Calculated properties

When AlCu$_4$ [P2$_1$3, cubic] (+3% (001) biaxial strain) is calculated with PBEsol+D3(BJ), the average DOS within approximately ±0.4 eV of the Fermi level is 0.286 states/eV per atom. When HgAgKS$_2$ [C2/m, monoclinic] (+1.5% (010) biaxial strain) is calculated with evGW@r2SCAN, the computed direct band gap is 1.138 eV. When Ta [Fd-3m] is calculated with spline MEAM (force field), the volume per atom is 19.0 A^3/atom. In the lab, Ta (P-421m) shows a volume of 18.44 Å³/atom (295 K, diffraction). When Ag2SnCl6 [R-3] is calculated with PET-OMAD-S+D3(BJ) (machine-learned potential), the volume per atom is 22.6 A^3/atom.